First-principles data

At the GGA-PBEsol level, the (110) face of FeNi3B2 (Fmm2) (7.2 Å film) (remark: not the ground state) shows a mean distance to the nearest neighbour of 2.019 Å, a distance between the film's outermost nuclei of 6.293 Å and a shortest distance between two atoms of 1.949 Å.

According to GGA-PBEsol, HfZrTi2O8 (Pm) has a volume of 18 Å³ per atom.

At the MACE-MPA-0 (machine-learned potential) level, CaFe2PAs (I4mm) shows a shear modulus (Hill average) of 62.47 GPa, a Young's modulus (Hill average) of 154.6 GPa, an elastic constant C11 of 217.9 GPa, an elastic constant C12 of 61.60 GPa, an elastic constant C13 of 64.09 GPa and an elastic constant C33 of 110.9 GPa.

According to GGA-PBEsol, InGaO3 (R-3) has an elastic constant C44 of 67.85 GPa, a Poisson's ratio (Hill average) of 0.326, a longitudinal speed of sound in a polycrystal of 6.467 km/s, a transverse speed of sound in a polycrystal of 3.287 km/s and an elastic Debye temperature of 490.2 K.

According to GGA-PBE, ScVSi4 (F222) has a formation energy of -0.4 eV per atom.

According to GGA-PBE, the (110) face of FeCo2Ni2 (I4/mmm) (5.3 Å film) has a mean distance to the nearest neighbour of 2.444 Å, a distance between the film's outermost nuclei of 3.655 Å and a shortest distance between two atoms of 2.424 Å.

In the lab, SiO2 (C2221) shows a = 5.034, b = 8.755, c = 8.212 Å (diffraction, on the paper's own axes). At the GGA-PBEsol level, orthorhombic tridymite (SiO2) (C2221) shows a lattice constant a of 5.000 Å, a lattice constant b of 8.881 Å and a lattice constant c of 8.310 Å.

At the PBE+D3(BJ) level, a freestanding sheet of 4Hc-TaSe2 (1 layer) shows a density of states within about 0.2 eV of the Fermi level of 0.805 states/eV per atom.